DFT results

[DFT-r2SCAN] K5OsO6 (space group C2/m): formation energy per atom = -1.54 eV atom⁻¹
[DFT-r2SCAN] Au1 Rb3 Sn4 (space group Pmmn, no. 59): elastic constant C44 = 6.0 GPa, elastic constant C55 = 6.0 GPa, elastic constant C66 = 6.7 GPa
[DFT-r2SCAN] Ni2NbSn (space group Fm-3m): G-modulus = 46.7 GPa, tensile modulus = 129 GPa, Poisson's ratio = 0.39, ρ = 9.40 g cm⁻³, bulk modulus B = 189 GPa, A^U = 3.1 [observed: density = 9.34 g/cm³ (AlCu2Mn type, powder, X-ray density)]
[DFT-r2SCAN] Al2 Mn1 (space group Fd-3m, no. 227): formation energy per atom = -0.19 eV atom⁻¹
[r²SCAN+U] CeOF (space group P4/nmm): volume = 15.7 Å3/atom
[r²SCAN+rVV10] C12H6O4S2 (space group P2_1/c, no. 14): calculated band gap = 2.34 eV
[DFT-r2SCAN] LaSc2Au4Al (space group R-3m): absorption cross section per particle volume (C_abs/V) for a small sphere immersed in water, 400 to 700 nm = 25 μm²/μm³, absorption cross section per particle volume (C_abs/V) for a small sphere immersed in water, 700 to 1350 nm = 3.9 μm²/μm³
[DFT-r2SCAN] Ba2 Br1 O3 Y1 (space group P4/nmm, no. 129): nearest-neighbour bond length d(Y–O) = 2.14 Å, nearest-neighbour bond length d(Ba–O) = 2.49 Å, nearest-neighbour bond length d(Y–Br) = 3.24 Å
[DFT-r2SCAN] Cl1 Ni1 Se1 (space group Pmmn, no. 59) (remark: With all its spins parallel, the crystal lies 19 meV per spin above this order in r2SCAN+rVV10, which is far less than in the model. So its spins don't follow the model, and none of these values can be relied on): ⟨μ_spin(Ni)⟩ including induced moments = 0.40 Bohr magnetons
[r²SCAN shifted to the HSE06 gap] Ag2 Li1 P1 S4 (space group I-4, no. 82): threshold energy for direct absorption of 1 per micrometer = 3.40 eV, calculated E_onset − E_g = 0.53 eV, threshold energy for direct absorption of 10 per micrometer = 3.64 eV, direct-transition absorption coefficient α(589 nm) = 0.00 per μm, ideal PCE at 0.5 μm absorber thickness (direct transitions only) = 1.6 %
[DFT-r2SCAN] Fe4 V1 (space group I4/m, no. 87): magnetic moment = 1.59 μ_B/atom
[DFT-r2SCAN] Ac2UNpN6 (space group Fm-3m): magnetic moment = 0.10 μ_B/atom
[r²SCAN+rVV10] F13 Nb2 (space group P-1, no. 2): elastic constant C44 = 8.4 GPa, elastic constant C55 = 7.6 GPa, elastic constant C66 = 9.0 GPa, elastic constant C14 = -1.2 GPa, elastic constant C15 = 2.6 GPa, elastic constant C16 = 1.2 GPa
[DFT-r2SCAN] Ga1 Mn1 Pt3 (space group C2/c, no. 15): Mn 3d electron count per atom (filled states) = 5.5, centre of gravity of the occupied Mn 3d states with respect to the Fermi energy = -3.17 eV, Pt 5d electron count per atom (filled states) = 9.0, centre of gravity of the occupied Pt 5d states with respect to the Fermi energy = -3.46 eV, Ga 4s electron count per atom (filled states) = 1.2, centre of gravity of the occupied Ga 4s states with respect to the Fermi energy = -7.67 eV
[DFT-r2SCAN] chalcopyrite BeSiN2 (space group I-42d): G-modulus = 188 GPa, tensile modulus = 447 GPa, Poisson's ratio = 0.19, ρ = 3.25 g cm⁻³, bulk modulus B = 238 GPa, A^U = 0.67 [observed: BeSiN2 (wurtzite, P63mc): density = 3.24 g/cm³ (calculated from lattice parameters, X-ray)]
[DFT-r2SCAN] Au4 Ge2 Zr3 (space group P-62m, no. 189): ε′(633 nm) = 14, imaginary dielectric function ε_2(633 nm) = 20
[DFT-r2SCAN] Al3 C3 Hf2 W4 (space group C2/c, no. 15): Hf 5d contribution to N(E_F) in states per eV per Hf atom = 0.47, W 5d contribution to N(E_F) in states per eV per W atom = 0.72, Al 3p contribution to N(E_F) in states per eV per Al atom = 0.11, C 2p contribution to N(E_F) in states per eV per C atom = 0.11
[DFT-r2SCAN] Ir1 Pd3 Sn4 (space group Pm, no. 6): ε′(633 nm) = 0.99, imaginary dielectric function ε_2(633 nm) = 23
[r²SCAN+rVV10] Mn1 Te2 Y6 (space group P-62m, no. 189): d ln M/d ln V = 0.40, bulk modulus B = 56.5 GPa
[DFT-r2SCAN] F1 La1 Si1 (space group Cmcm, no. 63): λ_dip (reflectance) = 450 nm, dip reflectance = 30 %
[DFT-r2SCAN] SrIr4SnP2 (space group P4/mmm): electronic density of states N(E_F) with SO coupling = 0.33 per eV per atom
[DFT-r2SCAN] Al1 Fe1 (space group Cmmm, no. 65): maximum sphere-projected spin moment = 2.57 Bohr magnetons [observed: Al1 Fe1 (Pm-3m): ordered moment = 0 μB (for Fe)]
[r²SCAN+rVV10] Ag1 Au2 Br6 Na1 (space group P1, no. 1): nearest-neighbour bond length d(Au–Br) = 2.47 Å, nearest-neighbour bond length d(Ag–Br) = 2.62 Å, nearest-neighbour bond length d(Na–Br) = 2.82 Å
[DFT-r2SCAN] Mn1 Ru5 V2 (space group I4/mmm, no. 139): local magnetic moment on V = -0.47 Bohr magnetons, local magnetic moment on Mn = 3.27 Bohr magnetons